[r²SCAN] fcc Au: bulk modulus K = 154 GPa [lab value: bulk modulus 173.2 GPa (fcc, 293 K)]
[GGA-PBEsol] corundum-type Ga2O3, pressurized to 6 GPa: bulk modulus K = 245 GPa [lab value: Ga2O3 (R-3c) at ambient pressure: bulk modulus 220 GPa (powder, synchrotron X-ray diffraction in a diamond-anvil cell)]
[GGA-PBEsol] CsCl-type MgPd [Pm-3m, no. 221]: calculated electronic band gap = 0.00 eV
[PET-OMAD-S (machine-learned potential)] rocksalt CaO [Fm-3m, no. 225], pressurized to 8 GPa: bulk modulus K = 145 GPa [lab value: CaO (Fm-3m) at ambient pressure: bulk modulus 112.5 GPa (adiabatic)]
[PET-OMat-S (machine-learned potential)] TiMoN [I4_1md, no. 109]: formation enthalpy = -0.86 eV atom⁻¹
[PET-OMat-S (machine-learned potential)] antifluorite Mg2Si, -2.4% uniaxial deformation along [111]: strain-induced change in total energy = 3.990 meV/atom, axial stress under uniaxial loading (tensile positive) = -2.455 GPa
[LDA] Ga2AlN3 [P3m1, no. 156]: calculated electronic band gap = 2.35 eV [lab value: Ga2AlN3 (alloy, P63mc): band gap 4.09 eV (film, photoluminescence peak)]
[LDA] InBN2 [P-4m2] (remark: doubtful: the cell and its end members may not have kept one structure): enthalpy of mixing ΔH_mix from the F-43m end members BN and InN = 587.5 meV/atom
[LDA (VWN)] LiCu2 [P6/mmm, no. 191]: DOS within ~0.2 eV of E_F = 0.278 states/eV per atom, average v_F = 9.903 10⁵ m/s
[GGA-PBE] ZrTiC [R3m]: calculated electronic band gap = 0.00 eV
[HSE06@PBE] CuAu-ordered Ga0.5Al0.5As [P-4m2, no. 115]: calculated smallest direct gap = 1.807 eV
[PET-OMAD-S (machine-learned potential)] Cs2AgYBr6 [Fm-3m]: atomic volume = 34.1 Å^3/atom
[GGA-PBE] ordered Ga0.25Al0.75N [I-42m, no. 121], under biaxial strain of -3% in the (100) plane (remark: doubtful): electron band mass = 0.39 m_0
[PET-OMAD-S (machine-learned potential)] WC-type TaC: G_H = 128.7 GPa, Hill-averaged Young's modulus = 333.2 GPa, C11 = 434.7 GPa, C12 = 149.7 GPa, C13 = 172.7 GPa, C33 = 616.5 GPa [lab value: TaC (Fm-3m): shear modulus 216 GPa (room-temperature experiment of Brown et al. 1966), Young's modulus 560 GPa]
[r²SCAN] Be [P6_3/mmc, no. 194] (remark: without LO-TO splitting): maximum zone-center phonon frequency (no LO-TO splitting) = 714 cm^-1
[GGA-PBEsol] ZrWSi [P3m1, no. 156]: direction-averaged resistivity scaling figure of merit (ρ_0λ) = 14.67 10⁻¹⁶ Ω m², in-plane ρ_0 × λ (⊥ c) = 12.04 10⁻¹⁶ Ω m², ρ_0λ along c = 26.10 10⁻¹⁶ Ω m², VRH Poisson's ratio = 0.393, polycrystalline longitudinal sound velocity = 4.658 km/s, S-wave velocity of the polycrystalline material = 1.955 km/s
[PET-MAD-S 1.6 (machine-learned potential)] Na [Im-3m], +0.5% biaxial strain in the (110) plane: atomic volume = 37.8 Å^3/atom [lab value: unstrained Na (Im-3m): volume 37.71 Å³/atom (5 K, diffraction)]
[r²SCAN] CoCuAl3 [P3m1, no. 156]: DOS within ~0.2 eV of E_F = 0.248 states/eV per atom, G_H = 93.54 GPa, Hill-averaged Young's modulus = 228.3 GPa, C11 = 255.5 GPa, C12 = 81.80 GPa, C13 = 62.37 GPa
[PET-OMAD-S (machine-learned potential)] K4H3Cl [Pm-3m]: bulk modulus K = 19 GPa
[GGA-PBEsol] CoNiSi4 [P4/mmm, no. 123]: phonon-limited basal-plane resistivity at 300 K = 6.613 μΩ-cm, c-axis ρ_e-ph at 300 K = 7.910 μΩ-cm, electron-phonon coupling strength λ = 0.217, electronic mean free path at T = 300 K = 21.88 nm
[PET-OMAD-S (machine-learned potential)] CdAs2O6 [P-31m, no. 162], +2.25% uniaxial deformation along [0001]: atomic volume = 11.5 Å^3/atom [lab value: unstrained CdAs2O6 (P-31m): volume 10.91 Å³/atom (293 K, diffraction)]
[HSE06@PBE] zinc-blende ZnSe [F-43m], at 1 GPa: calculated smallest direct gap = 2.465 eV [lab value: ZnSe (F-43m) at ambient pressure: band gap 2.7 eV (bulk)]
[r²SCAN] B2 W0.5Mo0.5: atomic volume = 15.8 Å^3/atom
[HSE06@PBE] Ba2SeO [P4/mmm, no. 123]: calculated electronic band gap = 2.82 eV
[PET-OMat-S (machine-learned potential)] BaS3 [P-42_1m, no. 113], under biaxial strain of -2% in the (110) plane: strain-induced change in total energy = 5.621 meV/atom, direction-averaged in-plane stress σ_ip (positive for tension) = -1.800 GPa
[PET-OMAD-S (machine-learned potential)] zincblende Sn0.5Ge0.5, under biaxial strain of +1.5% in the (001) plane: strain-induced change in total energy = 2.659 meV/atom, direction-averaged in-plane stress σ_ip (positive for tension) = 0.980 GPa
[GGA-PBEsol] c-BN, pressurized to 6 GPa: lattice parameter along the a axis = 3.589 Å, density ρ = 3.565 g/cm3, average distance from each atom to its closest neighbor = 1.554 Å, minimum distance from B to its nearest neighbors = 1.554 Å, maximum distance from B to its first-shell neighbors = 1.554 Å, ΔV/V_0 = -1.502 % [lab value: BN (cubic, zincblende, F-43m) at ambient pressure: density 3.48 g/cm³ (theoretical density); BN (zinc blende, F-43m): a = 3.615 Å (high-pressure form)]
[PET-OMat-S (machine-learned potential)] WCu2Pt [P4/mmm]: formation enthalpy = 0.32 eV atom⁻¹
[GGA-PBEsol] RbSnAs [P6_3mc, no. 186]: C13 = 15.80 GPa, C33 = 42.62 GPa, C44 = 16.63 GPa, VRH Poisson's ratio = 0.248, polycrystalline longitudinal sound velocity = 3.241 km/s, S-wave velocity of the polycrystalline material = 1.877 km/s
[HSE06@PBE] AlBN2 [P3m1, no. 156], -2.25% uniaxial deformation along [1-100]: calculated smallest direct gap = 6.537 eV
[GGA-PBEsol] SiSn [R-3m]: C13 = 40.56 GPa, C33 = 114.5 GPa, C44 = 22.94 GPa, VRH Poisson's ratio = 0.330, Vickers hardness predicted by an empirical model = 3.092 GPa, polycrystalline longitudinal sound velocity = 4.205 km/s
[GGA-PBEsol] Nb6SnSb [Pm-3] (remark: doubtful: the cell and its end members may not have kept one structure): enthalpy of mixing ΔH_mix from the Pm-3n end members Nb3Sn and Nb3Sb = -2.847 meV/atom